[r2SCAN] rhombohedral Ag₂AuF [R3m, no. 160]: real part of the dielectric function at 633 nm = 5.4, imaginary dielectric function ε_2(633 nm) = 3.4
[r²SCAN+rVV10] triclinic C₅H₆ClN₃O₂ [P-1, no. 2]: mean atomic volume = 9.9 Å^3/atom [measured: volume = 10.45 Å³/atom (100 K, diffraction)]